Calculated properties

Calculations on FePO4 [Cmcm] with MACE-MPA-0 (machine-learned potential) yield a cell volume per atom of 11.3 Å^3/atom. Experiment gives FePO4 (P3121) a volume of 13.73 Å³/atom (diffraction). Calculations on RbBe₂BO₃F₂ [R32] with DFT-PBEsol yield a cell volume per atom of 12.6 Å^3/atom. Experimentally, RbBe2BO3F2 (R32) has a volume of 12.53 Å³/atom (293 K, diffraction). Calculations on Sc₃B₅N₈ [Pmm2] with rev-vdW-DF2 yield a cell volume per atom of 9.9 Å^3/atom. Calculations on YGa6InN8 [C2/m] (at 12 GPa) with DFT-PBE yield a cell volume per atom of 10.4 Å^3/atom. With DFT-r2SCAN, we obtain for Li₅F₃Cl₂ [R3̄m] a cell volume per atom of 11.2 Å^3/atom. Calculations on hexagonal WSi2 [P6222] (-2% biaxial strain in the (11-20) plane) with PET-MAD-S 1.6 (machine-learned potential) yield a cell volume per atom of 12.9 Å^3/atom. Experimentally, unstrained WSi2 (I4/mmm) has a volume of 13.48 Å³/atom (diffraction). With PBE+U, we obtain for the potassium manganese fluoride KMn₂F₇ [Cmmm] a cell volume per atom of 14.7 Å^3/atom. Calculations on BiSb3Te6 [Cm] (+3% biaxial strain in the (100) plane) with PBE+D3(BJ) yield a cell volume per atom of 32.1 Å^3/atom. With DFT-PBE, we obtain for the gallium aluminum nitride GaAlN₂ [R3m] (at a pressure of 0.5 GPa) a cell volume per atom of 11.2 Å^3/atom. Calculations on the magnesium hydride MgH₂ [Pnma] with PET-OMAD-S (machine-learned potential) yield a cell volume per atom of 8.1 Å^3/atom. Experiment gives MgH2 (P42/mnm) a volume of 10.27 Å³/atom (diffraction). With MACE-MPA-0 (machine-learned potential), we obtain for RuCoNi intermetallic [C2/m] (+1.5% strain applied along the [010] axis) a cell volume per atom of 12.1 Å^3/atom. With DFT-r2SCAN, we obtain for the potassium lithium copper bromide KLiCu₂Br₆ [I4̄m2] (at a pressure of 1.5 GPa) a cell volume per atom of 25.5 Å^3/atom. With PBEsol+D3(BJ), we obtain for CsCl-type CsI (at a pressure of 4 GPa) a cell volume per atom of 36.2 Å^3/atom. As measured, CsI (Pm-3m) at ambient pressure has a volume of 47.62 Å³/atom (diffraction). With DFT-PBE, we obtain for the hafnium niobium nitride Hf₂NbN₂ [R3m] a cell volume per atom of 13.5 Å^3/atom. Calculations on orthorhombic NiGe [Pnma] with PET-OMat-S (machine-learned potential) yield a cell volume per atom of 13.6 Å^3/atom. In experiments on NiGe (Pnma), the volume is 13.40 Å³/atom (diffraction). Calculations on Mn₂TeSe [P6̄m2] (at a pressure of 3 GPa) with CHGNet 0.3.0 (machine-learned potential) yield a cell volume per atom of 28.1 Å^3/atom. With PET-OMAD-S (machine-learned potential), we obtain for GeSi₂N₄ [Pm] (+1% strain applied along the [010] axis) a cell volume per atom of 11.2 Å^3/atom. With DFT (LDA), we obtain for 4H-SiC (+2.25% isotropic strain within the (0001) plane) a cell volume per atom of 10.6 Å^3/atom. As measured, unstrained SiC (51-layer polytype, R3m) has a volume of 10.34 Å³/atom (diffraction). Calculations on Ba2CuWO6 [I4/mmm] with DFT-PBEsol yield a cell volume per atom of 13.2 Å^3/atom. As measured, Ba2CuWO6 (I4/m) has a volume of 13.37 Å³/atom (diffraction). With DFT-PBEsol, we obtain for Ba3ZrHf2O9 [P4/mmm] a cell volume per atom of 14.4 Å^3/atom. Calculations on LuGaSn [Imma] (at 4.5 GPa) with DFT-PBE yield a cell volume per atom of 21.6 Å^3/atom. Calculations on Co₂Pd intermetallic [P3̄m1] (-0.75% isotropic strain within the (0001) plane) with DFT (LDA) yield a cell volume per atom of 11.5 Å^3/atom. With PBE+D3, we obtain for rhombohedral SbI3 [R-3] (+1% biaxial strain in the (0001) plane) a cell volume per atom of 40.6 Å^3/atom. Measurements on unstrained SbI3 (R-3) find a volume of 42.20 Å³/atom (diffraction). Calculations on the barium calcium ruthenium oxide BaCaRu₂O₆ [Imm2] with SevenNet-0 (machine-learned potential) yield a cell volume per atom of 12.7 Å^3/atom.